Q: What does PBE+D3(BJ) give for Al₂As₃P₃Sb₄ (P3m1)?
A: The cell volume per atom is 27.6 Å³/atom.

Q: What does PBE give for PrFe2Co2Ge2 (Pnnm)?
A: The cell volume per atom is 15.3 Å³/atom.

Q: What does PBEsol give for Bi₂Ge₂Te₅ (Cm) (+2% biaxial strain parallel to (010))?
A: The cell length a is 13.82 angstrom, the lattice parameter b is 6.085 angstrom, the lattice parameter c is 9.756 angstrom, the theoretical density is 6.817 g/cm^3, the mean nearest-neighbor separation is 2.872 angstrom and the shortest center-to-vertex distance in the Te coordination polyhedron is 2.738 angstrom.
When unstrained Bi2Ge2Te5 (trigonal, P-3m1) is measured, the density is 7.17 g/cm³ (293 K, from X-ray cell).

Task: estimate the PBEsol result for Ge₂N₂O (Cmc2₁) (+0.8% biaxial strain parallel to (001)) (remark: doubtful).
Answer: mean nearest-neighbor separation 1.792 angstrom and shortest center-to-vertex distance in the Ge coordination polyhedron 1.769 angstrom

Q: What does revTPSS give for InVSi2S2 (P4mm) (remark: doubtful: it includes the strain energy of another functional's geometry)?
A: The ΔEf is -0.22 eV atom⁻¹.

Q: What does WC give for Mn (I4/mmm) (at 6 GPa)?
A: The calculated band gap is 0.00 eV.
Measurements on Mn (P4132) at ambient pressure find a band gap of 0 eV (a metal, no gap).

Q: What does SevenNet-l3i5 (machine-learned potential) give for Cu2BrI (Pmc21)?
A: The G_VRH is 10.78 GPa and the Hill Young's modulus EH is 29.58 GPa.

Task: estimate the HSE06@PBE result for InBN2 (R3m).
Answer: calculated band gap 1.92 eV